DFT results

According to HSE06, LaAgSeCl2 [Cmcm] has a theoretical band gap of 3.41 eV.

According to GGA-PBEsol, LaY$_{2}$Si [R$\bar{3}$m] has a theoretical band gap of 0.00 eV.

At the HSE06 level, Li$_{2}$HgGeSe$_{4}$ [Pmn2$_{1}$] shows a theoretical band gap of 2.02 eV. When it is measured, the band gap is 2.27 eV (orthorhombic).

According to HSE06, CuAlSi2As4 [Pc] has a theoretical band gap of 0.64 eV.

According to HSE06, Na3TbCl6 [R3] (remark: 4f levels left out) has a theoretical band gap of 6.80 eV.

At the r²SCAN level, GeO$_{2}$ [P$\bar{3}$1m] shows a theoretical band gap of 1.98 eV. Experimentally, GeO2 (rutile, P42/mnm) has a band gap of 4.68 eV (10 K, optical absorption).

According to r²SCAN, GeHSeF [P2$_{1}$] has a theoretical band gap of 1.40 eV.

At the r²SCAN level, BiW$_{2}$O$_{6}$ [P4/mmm] shows a theoretical band gap of 0.00 eV.

At the HSE06 level, Ba$_{2}$PtTe [R$\bar{3}$m] shows a theoretical band gap of 1.59 eV.

According to HSE06, β-LiAsSe$_{2}$ has a theoretical band gap of 1.28 eV. Measurements on it find a band gap of 1.06 eV (powder).

At the GGA-PBEsol level, LiOsBe$_{3}$Si [R3m] shows a theoretical band gap of 0.00 eV.

At the r²SCAN level, MoRe [Pm$\bar{3}$m] shows a theoretical band gap of 0.00 eV. In experiments on MoRe (phase not stated), the band gap is 0 eV (a metal, no gap).